Simulation summary

Calculations on Pb1 Te1 (space group R-3m) (temperature: 600, bands: hse06, doping: 20) with Boltzmann transport at a constant relaxation time (r²SCAN's bands fitted to HSE06's, with spin-orbit coupling) yield a p-type Seebeck coefficient S (CRTA, p = 10²⁰ cm⁻³, T = 600 K) of 166 μV K⁻¹, a hole m*_cond at p = 10²⁰ cm⁻³ and 600 K of 0.44 m_e, a complexity factor (p-type, 10²⁰ carriers/cm³, 600 K) of 2.3, a p-type power factor maximised over carrier concentration at 600 K for a 10 fs scattering time of 60.8 μW/(cm K²), a maximum p-type power factor along the best axis at 600 K (τ = 10 fs) of 128.4 μW/(cm K²) and a ratio of the maximum p-type power factor along the best axis to the worst-axis power factor at the same carrier concentration and 600 K of 4.3. With HSE06, we obtain for xenotime YPO4 a cell volume per atom of 12.0 Å^3/atom. Experiment gives it a volume of 11.90 Å³/atom (diffraction). Calculations on cubic double perovskite Sr2CoSbO6 (no spin) with r²SCAN+U yield a calculated density of 6.37 g cm⁻³. With r2SCAN, we obtain for Ba1 Ir2 P2 (space group I4/mmm) an ω_max(Γ) without LO-TO splitting of 434 cm^-1, a minimum optical vibrational frequency of 74 cm^-1 and a root mean square phonon frequency ω_rms of 226 cm^-1.